Computed values

Crystal, Symmetry, System, experimental value, Theory, Atomic volume [Å^3/atom]
rhombohedral KRhSe2, R3m, (0001) in-plane biaxial strain of -1.5%, -, HSE12, 22.4
cubic ordered Hf0.5Zr0.5Co2, F-43m, -, -, vdW-DF, 14.1
monoclinic ordered CdSnP0.5Sb1.5, C2, -, -, HISS, 31.7
monoclinic InGa2P2Sb, Cm, -, -, LDA, 24.3
In3P2Sb, P-4m2, -, -, PET-MAD-S 1.6+D3(BJ) (machine-learned potential), 28.1
alpha-V2O5, Pmmn, +3% biaxial strain in the (100) plane, unstrained V2O5 (Pmmn): volume 12.65 Å³/atom (diffraction), r2SCAN+rVV10, 12.8
tetragonal HfTiN2O, I4mm, -, -, PET-OMAD-S (machine-learned potential), 15.4
tetragonal PdB, I4/mmm, -, -, TPSS, 13.5
rhombohedral ordered Ga0.5Al0.5N, R-3m, uniaxial [0001] strain of +0.75%, -, r²SCAN, 8.9
NaCl-type CdSe, -, (001) in-plane biaxial strain of +1%, unstrained CdSe (P63mc): volume 28.05 Å³/atom (diffraction), optB88-vdW, 23.9
Sr2Zn3, P-3m1, -, -, PET-OMat-S (machine-learned potential), 30.3
W2AlSi3, P4mm, -, -, r²SCAN, 13.8